Calculated properties

With r2SCANh, we obtain for cubic Ra2ThTiO6 in Fm-3m a calculated E_g (direct) of 4.23 eV, a ρ of 8.70 g/cc and a signed distance to the hull of all other phases (positive above) of 68 meV/atom. With r2SCAN+U, we obtain for trigonal Cr2ZrO8 in P-3m1 a calculated E_g (direct) of 2.44 eV. Calculations on trigonal AgNi2Cl7 in P-3 with r2SCAN yield a calculated E_g (direct) of 0.38 eV. With HSE06, we obtain for orthorhombic TlScThF8 in Amm2 a calculated E_g (direct) of 5.23 eV. With HSE06, we obtain for monoclinic SbPO4 in P21/m a calculated E_g (direct) of 5.84 eV. Calculations on SrIBr in Pnma with HSE06 yield a calculated E_g (direct) of 4.56 eV. As measured, SrIBr (Pnma) has an optical gap of 5.7 eV (78 K). Calculations on rhombohedral RbF3 in R-3m with HSE06 yield a calculated E_g (direct) of 4.44 eV. With HSE06, we obtain for tetragonal Cs2HgCl4 in I4/mmm a calculated E_g (direct) of 3.88 eV. With HSE06, we obtain for cubic Rb2LiDyBr6 in Fm-3m (remark: 4f levels left out) a calculated E_g (direct) of 5.32 eV. Calculations on CsMnWBr6 in Pmma with r2SCAN+U+rVV10 yield a calculated E_g (direct) of 2.51 eV. With r2SCANh, we obtain for orthorhombic Mg3ZnO4 in Cmmm a calculated E_g (direct) of 5.26 eV and a ρ of 4.51 g/cc. With r2SCAN+U, we obtain for hexagonal TlCoCl3 in P63/mmc a calculated E_g (direct) of 2.98 eV. Calculations on CaFe2O4 in Fd-3m with r2SCAN+U yield a calculated E_g (direct) of 2.45 eV. Experiment gives CaFe2O4 (Pnma) a band gap of 1.9 eV (p-type). With HSE06, we obtain for K4CdP2 in R-3m a calculated E_g (direct) of 1.56 eV. Calculations on monoclinic Na4P2S6 in C2/m with r2SCAN yield a calculated E_g (direct) of 3.48 eV. With HSE06, we obtain for KTaCl6 in P312 a calculated E_g (direct) of 4.21 eV. Calculations on CrV3O5F in P1 with r2SCAN+rVV10 yield a calculated E_g (direct) of 0.78 eV. Calculations on tetragonal K2PtBr4 in P4/mmm with PBE yield a calculated E_g (direct) of 1.49 eV. Calculations on tetragonal RbInTe2 in I-4m2 with HSE06 yield a calculated E_g (direct) of 1.59 eV. With r2SCAN, we obtain for monoclinic SrV2O6 in Cc a calculated E_g (direct) of 2.72 eV. Calculations on KLi3Br4 in Pmn21 with r2SCAN yield a calculated E_g (direct) of 5.16 eV. With HSE06, we obtain for orthorhombic NaInSn2 in P212121 a calculated E_g (direct) of 0.75 eV and a calculated band gap with SOC of 0.40 eV. Calculations on tetragonal Mg4TlBi3 in P4/mmm with HSE06 yield a calculated E_g (direct) of 0.67 eV. Calculations on cubic CsLa2BiO6 in F-43m with HSE06 yield a calculated E_g (direct) of 4.14 eV. Calculations on cubic RbTaCl6 in Fm-3m with HSE06 yield a calculated E_g (direct) of 4.19 eV. Calculations on tetragonal CuPtO2 in I4122 with r2SCAN yield a calculated E_g (direct) of 0.77 eV. Calculations on monoclinic Bi3InO5Te in Pc with HSE06 yield a calculated E_g (direct) of 1.72 eV. With HSE06, we obtain for trigonal MgAs2Br2 in P-3m1 a calculated E_g (direct) of 1.98 eV. Calculations on tetragonal PdAl2S4 in I4/m with HSE06 yield a calculated E_g (direct) of 2.95 eV. With HSE06, we obtain for zinc-blende MgSe a calculated E_g (direct) of 3.67 eV. Measurements on it find a band gap of 4.0 eV (zincblende). With HSE06, we obtain for rhombohedral RbKI2 in R-3m a calculated E_g (direct) of 4.96 eV. Calculations on orthorhombic KH2SeI in Pmma with HSE06 yield a calculated E_g (direct) of 4.64 eV.